r2SCAN+D3(BJ) run on Hf₃S₅Te [#156], +2.4% biaxial strain in the (0001) plane finished: volume = 24.3 Å³/atom
r²SCAN run on Pt₂Sn [#194] finished: volume = 17.1 Å³/atom
HSE run on AuCu3-type UAl₃, +0.75% uniaxial strain along [001] (remark: not the ground state) finished: volume = 20.0 Å³/atom; vs experiment: unstrained UAl3 (Pm-3m): volume 19.23 Å³/atom (diffraction)
r²SCAN run on BaSrTi₂O₆ [#123], +1.6% biaxial strain in the (001) plane finished: volume = 12.6 Å³/atom